* α-B6O: r²SCAN shear modulus 220 GPa, Young's modulus 504 GPa [measured: shear modulus 204 GPa, Young's modulus 484 GPa (polycrystal, 99% dense, pulse-echo ultrasound)]
* ScMnMgO4 (P31m): r²SCAN+U volume 11 Å³ per atom
* Ni3Sc3Y2 (Pbcm): r²SCAN formation energy -0.3 eV per atom
* Ni2Al2O5 (C2/m): r²SCAN+U volume 9 Å³ per atom
* Cr3Al8O15 (P2/m): r²SCAN+U net magnetic moment 0.0 μB per atom
* AlScMg3N4 (P21/c): r²SCAN formation energy -1.3 eV per atom
* ordered CdTe0.25Se0.75 (P-4m2): r²SCAN+rVV10 shear modulus 14 GPa, Young's modulus 39 GPa
* Ba3HfO5 (P21/m): r²SCAN net magnetic moment 0.0 μB per atom
* MoTc2B2 (C2/m), (31-2) surface: GGA-PBEsol work function 5.0 eV
* Al3MgGeN5 (R3m): r²SCAN volume 14 Å³ per atom
* PdCoSr (P4mm): r²SCAN volume 20 Å³ per atom
* AlSr2SbO5 (P212121): r²SCAN formation energy -2.7 eV per atom
* Mn4W3Ti (P-4m2): r²SCAN formation energy 0.1 eV per atom
* TiU2C2 (I4/mmm): r²SCAN density 10.95 g/cm³, energy above competing phases 355 meV/atom, cohesive energy 6.36 eV/atom, states at Fermi level 0.92 per eV per atom
* NiSe (F-43m): r²SCAN+rVV10 volume 18 Å³ per atom [measured: NiSe (P63/mmc): volume 15.55 Å³/atom (diffraction)]
* scheelite-type MoCaO4 (I41/a): HSE calculated least direct gap 4.88 eV [measured: band gap 4.5 eV (tetragonal scheelite, single crystal, optical absorption)]
* CsScO2 (I-42d): HSE calculated least direct gap 5.24 eV
* Co4NiB (Cmcm): r²SCAN volume 10 Å³ per atom
* Rh2OS2 (Ibca): r²SCAN+rVV10 formation energy -0.5 eV per atom
* Pt3GeSe5 (Pm): r²SCAN+rVV10 formation energy -0.5 eV per atom
* OsBiO4 (P21/c): HSE calculated least direct gap 2.00 eV, density 9.80 g/cm³, energy above competing phases 14 meV/atom
* NbAgCs2Se4 (Fddd): HSEsol calculated least direct gap 2.47 eV, calculated band gap with spin-orbit coupling 2.24 eV, density 4.75 g/cm³, energy above competing phases 14 meV/atom
* Cu2YBaO5 (P4/mmm): r²SCAN density 6.46 g/cm³, energy above competing phases 23 meV/atom, cohesive energy 5.25 eV/atom, states at Fermi level 0.04 per eV per atom
* NiY2Si2 (C2/m): r²SCAN density 5.14 g/cm³, energy above competing phases 15 meV/atom, cohesive energy 5.31 eV/atom, states at Fermi level 0.46 per eV per atom
* Sc2PdBaO6 (P21/c): r²SCAN formation energy -2.6 eV per atom
* MnFeCo (P-3m1), (01-11) surface: r²SCAN surface energy 2.2 J/m²
* InTbSiO5 (P21/c): r²SCAN volume 12 Å³ per atom
* TaScLuLiO6 (R3): r²SCAN bulk modulus 136 GPa
* Fe3O3(OH)3·H2O (P21): r²SCAN+U+rVV10 density 4.04 g/cm³, energy above competing phases 25 meV/atom
* PNF2 (Cmc21): r²SCAN+rVV10 density 2.61 g/cm³, energy above competing phases -82 meV/atom, cohesive energy 4.49 eV/atom [measured: PNF2 (monoclinic, high-temperature form, P21/c): density 2.22 g/cm³ (X-ray)]
* Sn2ZrSe6 (C2/m): r²SCAN+rVV10 formation energy -0.8 eV per atom
* ScMgSbO5 (P21/c): r²SCAN+rVV10 net magnetic moment 0.0 μB per atom